Simulation summary

crystal & space group & system & functional & remark & result & observed \\
\hline
C2H9N4O4P & Cc & - & HSE06+D3 & doubtful & electron effective mass 2.98 electron masses & - \\
TiFeN & #129 & - & hybrid DFT (HSE06) & - & theoretical band gap 0.00 eV & - \\
Ta$_3$Ni$_4$ & #139 & - & MS-B86bl & - & density of states within about 0.2 eV of the Fermi level 0.497 states/eV per atom & - \\
InGaAl4Se6 & Cm & +2.25% shear strain between [010] and [001] & r²SCAN+rVV10 & doubtful & electron effective mass 0.56 electron masses & - \\
SrCaZr3O8 & Cm & - & MACE-MPA-0 (machine-learned potential) & - & formation energy -3.40 eV per atom & - \\
3R-copper gallium oxide & - & uniaxial strain ε = +0.75% along [11$\bar{2}$0] & DFT-PBEsol & - & theoretical smallest direct gap 1.631 eV & CuGaO2 (Pna21): optical gap = 1.47 eV (at an unstated temperature, by diffuse reflectance, on a powder) \\
ordered Zn$_{0.75}$Hg$_{0.25}$S$_{0.75}$Se$_{0.25}$ & #38 & - & PBEsol+U & - & electron effective mass 0.12 electron masses & - \\
BaMn$_2$PBi & #107 & - & MACE-MPA-0 (machine-learned potential) & not the ground state & formation energy -0.43 eV per atom & - \\